DFT results

Hf3 V2 in P3m1 by LDA → density of states within about 0.2 eV of the Fermi level 1.399 states/eV per atom, spin polarisation near the Fermi level 7.72 %, largest spin moment on one atom 0.920 μB
Rb2PdC2 in P-3m1 by PET-OMat-S (machine-learned potential) → volume 27 Å³/atom [experiment: volume 26.30 Å³/atom (diffraction)]
wurtzite GaN in P63mc, +1.2% biaxial strain in the (0001) plane by SevenNet-0 (machine-learned potential) (remark: without LO-TO splitting) → highest zone-center phonon 629 cm-1 [experiment: unstrained GaN (P63mc): highest zone-centre phonon 692 cm⁻¹ (300 K, inelastic x-ray scattering)]
alpha-quartz silica, under biaxial strain of +1% in the (0001) plane by non-SCC DFTB (tight binding) → volume 13 Å³/atom [experiment: unstrained SiO2 (P3221): volume 13.03 Å³/atom (diffraction)]
Cu1 Sb1 Sn8 in C222 by PBEsol → formation energy 0.0 eV/atom
PtGe in P63/mmc by LDA → density of states within about 0.2 eV of the Fermi level 0.456 states/eV per atom, mean Fermi velocity 7.436 10⁵ m/s
V2Al5 in P4/mbm, +1% biaxial strain in the (001) plane, other dimensions held by PET-MAD-S 1.6 (machine-learned potential) → energy relative to the unstrained cell 2.812 meV/atom, mean in-plane stress, positive in tension 2.853 GPa
KLuS$_2$ (potassium lutetium sulfide) in R$\bar{3}$m, under biaxial strain of +3% in the (10$\bar{1}$0) plane by HSE06@PBE → calculated band gap 3.3 eV [experiment: KLuS2 (R-3m): optical gap 4.03 eV (at room temperature, by photoluminescence excitation, on Eu-doped single-crystalline platelets)]
orthorhombic PVO$_4$ in Cmcm, uniaxial ε_[100] = -3.6%, ε$_⊥$ = 0 by r²SCAN (remark: not the ground state) → magnetic moment 0.3 μB/atom
C4 Si3 Sn1 in Amm2, uniaxial strain ∥ [100]: +0.8% by SevenNet-l3i5 (machine-learned potential) → energy relative to the unstrained cell 0.719 meV/atom, uniaxial stress, positive in tension 2.422 GPa
L12 La$_3$In in Pm$\bar{3}$m by r²SCAN → density of states within about 0.2 eV of the Fermi level 1.382 states/eV per atom
As1 B3 Ga2 N4 in R3m, under biaxial strain of -1.2% in the (0001) plane by r²SCAN → density of states within about 0.2 eV of the Fermi level 0.128 states/eV per atom
Ga3AlO6 in R3, +0.75% uniaxial strain along [0001] by PBEsol → lattice constant a 4.940 Å, lattice constant c 13.44 Å, density 5.824 g/cm³, mean distance to the nearest neighbour 1.909 Å, shortest distance from O to its first shell of neighbours 1.884 Å, longest distance from O to its first shell of neighbours 2.103 Å
Hf1 N4 Nb1 Zr2 in Cmmm, under biaxial strain of +2.25% in the (001) plane by PBEsol → density of states within about 0.2 eV of the Fermi level 0.361 states/eV per atom, energy relative to the unstrained cell 18.46 meV/atom, mean in-plane stress, positive in tension 11.38 GPa
MnSe$_2$ (manganese diselenide) in Pa$\bar{3}$, under biaxial strain of +1% in the (001) plane by MACE-MPA-0 (machine-learned potential) (remark: not the ground state) → volume 19 Å³/atom
Ge5 Si1 in P$\bar{3}$m1, under biaxial strain of -3% in the (0001) plane by r²SCAN → volume 21 Å³/atom
C14 HfFe$_2$ by PBEsol → magnetic moment 1.0 μB/atom [experiment: HfFe2 (MgCu2 type, Fd-3m): saturation moment per atom 0.973 μB]
Ga3 O6 Sc1 in Cm by PBEsol → electron effective mass 0.30 m_e
C3 O8 Sn1 in C2 by HSE06 → calculated smallest direct gap 4.861 eV
NaAuO in Cmme by PBE → formation energy -0.7 eV/atom
Mo1 Nb2 W1 in P2/m by PET-OMat-S (machine-learned potential) → lowest optical phonon at the zone centre (negative if imaginary) 139.2 cm⁻¹
O1 S1 Yb2 in P4/mmm, under biaxial strain of +1% in the (001) plane by MACE-MPA-0+D3(BJ) (machine-learned potential) → energy relative to the unstrained cell 2.955 meV/atom, mean in-plane stress, positive in tension 2.643 GPa
Hf2PtNiSn2 in R3m by PBE → density 11.43 g/cm³, mean distance to the nearest neighbour 2.673 Å, lattice constant a 4.434 Å, lattice constant c 21.72 Å, mean distance from the Hf site to its first shell of neighbours 2.875 Å
As7 Mn12 Nd2 in P$\bar{3}$ by PBE → lattice constant a 9.970 Å, lattice constant c 3.731 Å